r²SCAN0 predicts that double perovskite barium zinc tungstate has a lattice parameter along the a axis of 8.084 Å. As measured, Ba2ZnWO6 (Fm-3m) has a = 8.118 Å (powder XRD).

r²SCANh predicts that antiferroelectric orthorhombic sodium niobate (Pbcm, no. 57) has a calculated electronic band gap of 3.74 eV. When it is measured, the band gap is 3.28 eV (approximate).